DFT results

According to r2SCAN+rVV10, silver at the platinum position (Ag_Pt) in SnCuPdPt [#119] (substitution level 1/8) has a density of states within about 0.4 eV of the Fermi level of 0.386 states/eV per atom.

According to GAM, Si substituting for As (site 2 of 2) in InGa2P2As [P3m1] (1 in 6) has a substitution energy of 1.5 eV.

At the DD-RSH-CAM level, CuFeK2C6N6 [#2] shows a computed gap between filled and empty levels of 7.395 eV and a largest spin moment on one atom of 0.862 μB.

At the DFT-r2SCAN level, a thin (0001)-oriented layer of Zn3Ti (thickness t ≈ 8 Å) shows a work function of 4.0 eV.

According to rev-vdW-DF2, a freestanding sheet of ordered GaTe0.5Se0.5 [#156] (3-layer slab) (remark: doubtful) has an ionization potential of 4.7 eV.

According to DFT-HSE06, a neutral Ti vacancy (site 2 of 3) in Ti5Te [Cmmm] (36-atom cell) has a density of states within about 0.4 eV of the Fermi level of 0.803 states/eV per atom.

At the DFT-r2SCAN level, CdLiPSe4(100) [#82] (9.3-Å-thick slab) shows an ionization potential of 6.1 eV.

At the DFT-r2SCAN level, a neutral beryllium-site vacancy (V_Be) in BeK4As2 [#166] (supercell of 49 atoms) shows a mean outward shift of the defect site's first shell of neighbours of -0.729 Å and a largest shift of a host atom of 0.729 Å.

According to WC, ordered Sn0.5Ge0.5Si2N4 [#6] has a computed widest gap near the Fermi level of 2.926 eV and a computed gap between filled and empty levels of 2.926 eV.

At the DFT-r2SCAN level, the (10-10) surface of Ti3Al [P63/mmc] (4.9 Å film) shows a work function of 3.7 eV.

According to DFT (LDA), Zn substituting for Co in Co2Al3 [I4/mmm] (1 in 10) has a density of states within about 0.4 eV of the Fermi level of 0.456 states/eV per atom, a spin polarisation near the Fermi level of -9.16 %, a net spin moment of the cell of 3.918 μB and a largest spin moment on one atom of 0.607 μB.

According to DFT-PBEsol, Sc6Sb5Se(010) [#12] (12.2-Å-thick slab) has a density of states within about 0.2 eV of the Fermi level of 0.469 states/eV per atom.

At the MS1 level, a neutral antimony-site vacancy (V_Sb) (8-fold site) in MnYbSb2 [#129] (supercell of 32 atoms) (remark: doubtful; 4f moments left out) shows a net spin moment of the cell of 0.422 μB and a largest spin moment on one atom of 3.801 μB.

At the DFT-PBEsol level, a thin (110)-oriented layer of ZnYMgCa (~10 Å thick, outermost Ca replaced by Li) shows a mean distance to the nearest neighbour of 2.965 Å, a height between the outermost atoms of 7.380 Å and a distance from a replaced site to the nearest atom of the rest of the film of 2.864 Å.

According to DFT-r2SCAN, Se substituting for Te (site 1 of 2) in Pd13Te3 [Fd-3m] (1 in 6) has a lattice constant a of 12.75 Å, a mean distance from the doped site to its 8 nearest neighbours of 2.607 Å and a change in volume per atom of -0.777 %.

At the DFT (LDA) level, bismuth at the tin position (Bi_Sn) in orthorhombic tin monoselenide [#62] (substitution level 1/16) shows a computed widest gap near the Fermi level of 0.356 eV and a computed gap between filled and empty levels of 0.000 eV. In the lab, undoped SnSe (orthorhombic GeS type, Pnma) shows a band gap of 0.9 eV.

According to LC-ωPBE, a neutral S vacancy (site 2 of 4) in Ag2AlAsS4 [P1] (32-atom cell) has a computed widest gap near the Fermi level of 6.735 eV and a computed gap between filled and empty levels of 6.735 eV.

According to DFT-r2SCAN, mercury at the gallium position (Hg_Ga) (3-fold site) in FeGa3 (iron trigallide) [#136] (substitution level 1/24) (remark: doubtful) has a net spin moment of the cell of 1 μB and a largest spin moment on one atom of 0.999 μB.

According to Stillinger-Weber (force field), Hg3SeTe2(010) [#44] (13.6-Å-thick slab) has a surface energy of 0.4 J/m2.

According to DFT-PBEsol, tin at the aluminum position (Sn_Al) in Al2Ag6La [#123] (substitution level 1/8) has a substitution energy of -0.2 eV.

According to TM, K substituting for Rb in Rb2PdI6 [Fm-3m] (1 in 8) (remark: doubtful: it includes the strain energy of another functional's geometry) has a substitution energy of 0.2 eV.

According to DFT-PBEsol, Ag2SbS3 [#44] has a bulk modulus of 47 GPa.

According to DFT-PBEsol, GaNi2La2(010) [#15] (11.0-Å-thick slab) has a work function of 3.0 eV.

According to DFT-r2SCAN, Cd substituting for Ag in Ti2Pd3Ag [P4mm] (1 in 4) has a substitution energy of -0.2 eV.

At the DFT-HSE06 level, bismuth at the tellurium position (Bi_Te) (next to 1 Cd and 3 Zn) in Zn2CdTe3 [#36] (substitution level 1/18) (remark: doubtful) shows a net spin moment of the cell of 1 μB.

At the PET-OMat-S (machine-learned potential) level, Cs2K4IBr5 [Cmmm] shows a transverse speed of sound in a polycrystal of 1.392 km/s and an elastic Debye temperature of 129.9 K.

At the optB88-vdW level, a thin (010)-oriented layer of AgBa (~10 Å thick, outermost Ag replaced by Au) shows a work function of 1.6 eV.

According to SCAN+rVV10, CsRbH2Br4 [I422] has a volume of 32 Å³/atom.

At the rVV10 level, a neutral yttrium interstitial (Y_i) in Sc4Y3N7 [#166] (42-atom host supercell, chemical potentials taken from the elemental phases) (remark: doubtful: it includes the strain energy of another functional's geometry) shows a formation energy of 6.7 eV.

According to HISS, ReCoSr2O6(010) [#14] (5.5-Å-thick slab) (remark: not the ground state; doubtful) has an ionization potential of 5.9 eV.

At the mBEEF level, selenium at the silver position (Se_Ag) in chalcopyrite silver thiogallate (substitution level 1/8) shows a computed widest gap near the Fermi level of 0.750 eV and a computed gap between filled and empty levels of 0.652 eV. Experiment gives undoped AgGaS2 (I-42d) a band gap of 2.56 eV.

At the HISS+SOC level, InZnCsP2(010) [#12] (8.3-Å-thick slab) shows an electron affinity of 2.7 eV.